Simulation summary

Crystal	Space group	System	observed	Theory	Remark	Calculated bandgap energy [eV]
C12H8AuN5O3	C2, #5	+1.5% biaxial strain in the (001) plane	-	HSE06+D3(BJ)	-	2.40
wolframite-type gallium tantalate	-	(010) biaxial strain, ε = -1%	unstrained GaTaO4 (P2/c): band gap = 4.61 eV (powder, diffuse reflectance)	HSE06 hybrid DFT	-	5.24
C4H5N3O5	P-1	at 3 GPa	-	vdW-DF-cx	-	2.42
Li2BaSiO4	I-42m	-	-	r2SCAN meta-GGA	-	5.44
SnNbMo<sub>2</sub>S<sub>8</sub>	#38	uniaxially strained by -1.6% along [001]	-	r2SCAN meta-GGA	-	0.00
CdPb<sub>3</sub>S<sub>2</sub>Se<sub>2</sub>	#160	-	-	GW (G0W0@r2SCAN)	-	1.03
Y4AuAsSe2	P2/m	+1.6% uniaxial strain along [010]	-	HSE06 hybrid DFT	-	0.00
InGa7Se7S	P3m1	at 6 GPa	-	rSCAN	-	1.04
CrAs2Se6	R3	-	-	HSEsol	-	0.00
Cd2CrAl3O8	R-3m	+3.38% shear strain between [11-20] and [0001]	-	PBEsol+U	-	2.51
Sn<sub>2</sub>ZrHf<sub>2</sub>Se<sub>10</sub>	#164	-	-	optB88-vdW	-	0.42
NiMn2NbO6	P1	-	-	DFT (PBEsol)	-	0.00
K2AcBiS4	P2/m	-	-	r2SCAN-L	-	2.21
NaCs<sub>2</sub>P	#194	-	-	HSE06 hybrid DFT	doubtful: it relaxed to a cell whose proportions differ from the given one's by over 8%	0.60
antimony telluride (Sb<sub>2</sub>Te<sub>3</sub>)	#164	+3% uniaxial deformation along [1-100], cell otherwise fixed	Sb2Te3 (phase not stated): band gap = 0.3 eV (approximate value, p-type)	HSE06+D3	-	0.58
Ni<sub>3</sub>Y<sub>2</sub>	#64	constrained to the Sc<sub>2</sub>Ni<sub>3</sub> lattice	-	HSE06 hybrid DFT	-	0.00